{"compound": "C15 Co2Ti", "space_group": "Fd-3m", "system": "Pb_{Co}, 1-in-16 replacement", "method": "DFT-HSE06", "remark": "doubtful: the cells may be in different spin or electronic states, so their differences needn't come from the stated change", "DOS within ~0.4 eV of E_F [states/eV per atom]": 0.472}
{"compound": "NiPd2", "space_group": "I4/mmm", "system": "(100) facet, slab thickness = 5.4 Å", "method": "HSEsol", "DOS within ~0.2 eV of E_F [states/eV per atom]": 0.336, "DOS spin polarization near E_F [%]": -37.33, "largest atomic spin magnetic moment [Bohr magnetons]": 1.340}
{"compound": "Fe2Sm2O3Se2", "space_group": "I4/mmm", "system": "(100) facet, slab thickness = 3.9 Å", "method": "DFT-PBEsol", "workfunction [eV]": 4.66}
{"compound": "GaBNP", "system": "neutral Ga vacancy in a sheet, 32-atom cell", "method": "DFT-r2SCAN", "largest atomic spin magnetic moment [Bohr magnetons]": 0.453}
{"compound": "Zn2RhCa", "space_group": "Cmcm", "method": "DFT-PBEsol", "DOS within ~0.4 eV of E_F [states/eV per atom]": 0.436}
{"compound": "Ga2ZnSe4", "space_group": "P-42m", "system": "As_{Se}, 1-in-16 replacement", "method": "DFT-HSE06", "calculated width of the largest electronic gap close to E_F [eV]": 1.310, "calculated electronic gap between occupied and empty levels [eV]": 1.310, "total spin moment per cell [Bohr magnetons]": 1, "largest atomic spin magnetic moment [Bohr magnetons]": 0.424, "observed": "undoped Ga2ZnSe4 (defective stannite, I-42m): band gap 2.32 eV (single crystal, 298 K, optical absorption)"}
{"compound": "La8AsTe4S3", "space_group": "R-3m", "system": "neutral As interstitial, 32-atom cell", "method": "DFT-r2SCAN", "DOS within ~0.4 eV of E_F [states/eV per atom]": 0.432}
{"compound": "SnZn2O4", "space_group": "Cmmm", "method": "DFT-HSE06", "calculated energy band gap [eV]": 2.48}
{"compound": "Ir5CrSc2B2", "space_group": "P4/mbm", "system": "O_{B}, 1-in-8 replacement", "method": "DFT-r2SCAN", "a [Å]": 9.285, "c lattice constant [Å]": 3.142, "⟨d_NN⟩ (dopant site, 6-fold coordination) [Å]": 2.275, "relative change in volume per atom [%]": 1.071}
{"compound": "pyrochlore Ir2Lu2O7", "system": "S_{O} (next to 4 Lu), 1-in-28 replacement", "method": "GAM", "energy of substitution [eV]": 5.11}
{"compound": "Na3Ba3AsSb2", "space_group": "P-62m", "method": "PET-OMat-S (machine-learned potential)", "bulk elastic modulus [GPa]": 27}
{"compound": "Mg3BN3", "space_group": "P6_3/m", "method": "PET-OMat-S (machine-learned potential)", "lowest Γ-point phonon frequency excluding acoustic modes (imaginary reported as negative) [cm^-1]": 215.3}
{"compound": "AgTiF6", "space_group": "P-1", "system": "V_{Ag}×, cell size N_atoms = 32", "method": "DFT-r2SCAN", "average displacement of first-nearest-neighbor atoms away from the defect site [Å]": 0.072, "maximum displacement of a host atom from its unrelaxed position [Å]": 0.300}
{"compound": "InLiSe2", "space_group": "R-3m", "system": "(10-10) facet, slab thickness = 5.6 Å", "method": "DFT-PBEsol", "electron affinity (EA) [eV]": 4.16}
{"compound": "Si6C", "space_group": "R3m", "system": "C_{Si}× (site 5 of 12), cell size N_atoms = 42", "method": "DFT-r2SCAN", "average displacement of first-nearest-neighbor atoms away from the defect site [Å]": -0.318, "maximum displacement of a host atom from its unrelaxed position [Å]": 0.336}
{"compound": "Mo3TaTi", "space_group": "Fmm2", "system": "(010) facet, slab thickness = 9.1 Å", "method": "vdW-DF", "remark": "doubtful: the average over energy may be far from the value at the Fermi level itself, and can even change the other way", "DOS within ~0.2 eV of E_F [states/eV per atom]": 1.030}